{"compound": "cubic perovskite PbCsF₃", "method": "DFT-PBEsol", "unit-cell edge length a [angstrom]": 4.804, "calculated density [g/cm^3]": 5.949, "mean nearest-neighbor separation [angstrom]": 2.601, "shortest center-to-vertex distance in the Pb coordination polyhedron [angstrom]": 2.402, "maximum first-shell Pb–neighbour separation r_max [angstrom]": 2.402, "measured": "a = 4.8 Å, density 6 g/cm³"}
{"compound": "W2Mo2SeS7", "space_group": "Cm", "system": "+3% biaxial strain in the (100) plane", "method": "PBE+D3(BJ)", "unit-cell edge length a [angstrom]": 24.79, "cell parameter along the b axis [angstrom]": 3.261, "cell parameter along the c axis [angstrom]": 5.646, "calculated density [g/cm^3]": 6.448, "mean nearest-neighbor separation [angstrom]": 2.434, "shortest center-to-vertex distance in the W coordination polyhedron [angstrom]": 2.419}
{"compound": "tetragonal NbBiLi₂Se₆", "space_group": "#83", "system": "under 1 GPa", "method": "DFT-PBEsol", "unit-cell edge length a [angstrom]": 6.899, "cell parameter along the c axis [angstrom]": 5.232, "calculated density [g/cm^3]": 5.265, "mean nearest-neighbor separation [angstrom]": 2.635, "shortest center-to-vertex distance in the Nb coordination polyhedron [angstrom]": 2.532, "maximum first-shell Nb–neighbour separation r_max [angstrom]": 2.616}
{"compound": "tetragonal PbSi₄Ge₅", "space_group": "#119", "system": "(001) in-plane biaxial strain of +1%", "method": "DFT-r2SCAN", "unit-cell edge length a [angstrom]": 4.051, "cell parameter along the c axis [angstrom]": 28.48, "calculated density [g/cm^3]": 4.852, "mean nearest-neighbor separation [angstrom]": 2.453, "shortest center-to-vertex distance in the Si coordination polyhedron [angstrom]": 2.422, "maximum first-shell Si–neighbour separation r_max [angstrom]": 2.440}